Calculated properties

ordered In0.5Ga0.5Se (R3m), external pressure of 6 GPa
functional: rVV10
remark: without LO-TO splitting
ω_max(Γ): 277 cm⁻¹

Ti2Fe4InAs (titanium iron indium arsenide) (R-3m)
functional: MACE-MPA-0 (machine-learned potential)
remark: without LO-TO splitting
ω_max(Γ): 271 cm⁻¹

ordered Mg0.5Cd0.5F2 (Cmmm)
functional: LDA
remark: without LO-TO splitting
ω_max(Γ): 508 cm⁻¹

SiGe (Pmma), at 1.5 GPa
functional: GFN1-xTB (tight binding)
remark: without LO-TO splitting
ω_max(Γ): 450 cm⁻¹
expt.: Si0.5Ge0.5 (diamond-type random alloy, Fd-3m): highest zone-centre phonon 490 cm⁻¹ (film, 300 K, Raman scattering)

Ag2CaH2Cl2 (P4/mmm)
functional: PBE+D3(BJ)
remark: without LO-TO splitting
ω_max(Γ): 1664 cm⁻¹

TaMoSe4 (tantalum molybdenum selenide), two-dimensional structure, uniaxial strain of -1.5% in the sheet plane, transverse to the shortest primitive vector
functional: PET-MAD-S 1.6 (machine-learned potential)
remark: without LO-TO splitting
ω_max(Γ): 319 cm⁻¹

potassium dichloroargentate (KAgCl2) (P4/mmm)
functional: PET-OMat-S (machine-learned potential)
remark: without LO-TO splitting
ω_max(Γ): 223 cm⁻¹

GeN2Ti (R-3m)
functional: MACE-MPA-0 (machine-learned potential)
remark: without LO-TO splitting
ω_max(Γ): 471 cm⁻¹